DFT results

## FeNiSi4 (space group R-3m)
PET-OMat-S (machine-learned potential) results
atomic volume: 13 Å^3/atom

## 4H-silicon carbide, started as P63mc (form 1)
Tersoff (force field) results
atomic volume: 10 Å^3/atom
lab value: SiC (R3m): volume = 10.33 Å³/atom (diffraction)

## GaAl2 (space group #139), at 7.5 GPa
PBE results
atomic volume: 16 Å^3/atom

## CsCl-type silver iodide (space group #221)
GFN1-xTB (tight binding) results
atomic volume: 27 Å^3/atom
lab value: AgI (P6mm): volume = 34.45 Å³/atom (diffraction)

## AlB2-type TiB2 (space group P6/mmm)
r²SCAN results
atomic volume: 9 Å^3/atom
lab value: volume = 8.55 Å³/atom (diffraction)

## ordered Ta0.25Nb0.75S2 (space group #10)
PBE+D3(BJ) results
atomic volume: 19 Å^3/atom

## Pd2Ni2GeSi3 (space group #6), -0.75% uniaxial strain along [001]
MACE-MPA-0 (machine-learned potential) results
atomic volume: 14 Å^3/atom

## TiVW2N2 (space group #21)
PET-OMat-S (machine-learned potential) results
atomic volume: 12 Å^3/atom